Calculated properties

KSb2NbO6 [P4mm] | SevenNet-0+D3(BJ) (machine-learned potential) (remark: without LO-TO splitting) | top zone-centre optical mode: 836 cm^-1
BaSc2ZrO6 [P21/c] | HSE06 | calculated electronic band gap: 4.70 eV
Ta3Ge2Si4 [C2], +2% uniaxial strain along [100] | r2SCAN | average volume per atom: 15.2 Å3/atom
CoFeMn2 [P4/mmm], +2% uniaxial strain along [001] | MACE-MPA-0 (machine-learned potential) | average volume per atom: 11.8 Å3/atom
InAg2Sc [Fm-3m] | PBE (remark: without LO-TO splitting) | top zone-centre optical mode: 192 cm^-1
PdLaCd [P-62m] | SevenNet-0 (machine-learned potential) | average volume per atom: 24.4 Å3/atom
PtNiSi [F-43m], at 5 GPa | MACE-MPA-0 (machine-learned potential) (remark: without LO-TO splitting) | top zone-centre optical mode: 263 cm^-1
Sn2LaNaO6 [Fm-3m] | PBEsol | average volume per atom: 13.5 Å3/atom
SiGe [R-3m] | PET-OMAD-S (machine-learned potential) | arithmetic mean of the Voigt and Reuss shear moduli: 45.60 GPa | Young's modulus (Voigt–Reuss–Hill average): 114.0 GPa | C11: 144.7 GPa | C12: 47.01 GPa | C13: 36.94 GPa | C33: 152.3 GPa
Zr3GeO8 [Pmmm], +1% uniaxial strain along [010] | HSE06@PBE | calculated electronic band gap: 3.07 eV
InSc3N4 [Cmmm], +2% uniaxial strain along [001] | r2SCAN | average volume per atom: 11.9 Å3/atom
Cr4AlCuS8 [F-43m], +1.5% biaxial strain in the (001) plane, other dimensions held | PBE | calculated electronic band gap: 0.17 eV
cubic CdS [F-43m], +3% biaxial strain in the (001) plane | r²SCAN+D4 | average volume per atom: 25.4 Å3/atom [observed: unstrained CdS (F-43m): volume = 24.81 Å³/atom (diffraction)]
Au2CsI3 [Cmcm] | PET-OMat-S (machine-learned potential) (remark: without LO-TO splitting) | top zone-centre optical mode: 146 cm^-1
Al2In3As3P2 [R3m] | PET-OMat-S (machine-learned potential) | E_f: -0.32 eV per atom
InAgRb2Cl6 double perovskite [Fm-3m] | PBEsol | electron effective mass: 0.26 m_0
Mo3W [P2/m], +0.75% biaxial strain in the (001) plane | PBEsol | first-shell Mo bond distance (max.): 2.741 Å | strain perpendicular to the (001) plane: -0.654 %
AlGa3N2As2 [P3m1] | PBE | near-Fermi-level density of states (DOS, window half-width ≈ 0.2 eV): 0.131 states/eV per atom
Ni3Ru3WTi [Pmm2] | PET-OMat-S (machine-learned potential) (remark: without LO-TO splitting) | top zone-centre optical mode: 246 cm^-1
Be12Ta [I4/mmm], +1.5% biaxial strain in the (100) plane | CHGNet 0.3.0 (machine-learned potential) | average volume per atom: 8.8 Å3/atom
wolframite-type MgWO4 [P2/c] | AM05 (remark: doubtful) | reciprocal of the direction-averaged inverse hole effective mass: 2.427 m_0
TlKO2 [R-3m] | PBEsol | average volume per atom: 15.5 Å3/atom
Hf3Ti2Zr2Si5 [C2] | r2SCAN | calculated electronic band gap: 0.00 eV
wurtzite GaSb [P6_3mc] | PBE | average volume per atom: 30.0 Å3/atom
NbKH3 [Pm-3m], +2% biaxial strain in the (111) plane, other dimensions held | PBE (remark: without LO-TO splitting) | top zone-centre optical mode: 1196 cm^-1
VTaTi2O8 [Cmm2] | PBE | near-Fermi-level density of states (DOS, window half-width ≈ 0.4 eV): 0.372 states/eV per atom | near-EF spin polarization: 80.83 % | max. atomic spin moment ms: 1.520 μB
TiOCl, sheet, +1.2% biaxial strain in its plane | PBEsol | calculated electronic band gap: 0.00 eV
SiGe3 [P3m1], +1.5% biaxial strain in the (0001) plane, other dimensions held | PBEsol0 | calculated electronic band gap: 1.37 eV
PbP [C2/m] | rVV10 | average volume per atom: 27.9 Å3/atom
WO3 [Pm-3m] | vdW-DF-cx (remark: doubtful) | reciprocal of the direction-averaged inverse hole effective mass: 1.633 m_0
SrNi2As2 [I4/mmm] | LDA | near-Fermi-level density of states (DOS, window half-width ≈ 0.2 eV): 0.646 states/eV per atom
TaLuO4 [Pmn2_1] | SevenNet-0 (machine-learned potential) (remark: without LO-TO splitting) | top zone-centre optical mode: 949 cm^-1